How well do first-principles methods describe Ba3GaS4Br (Pnma)?

Volume: calculated: r2SCAN+rVV10 28.02 Å³/atom | lab: 27.56 Å³/atom (153 K, diffraction)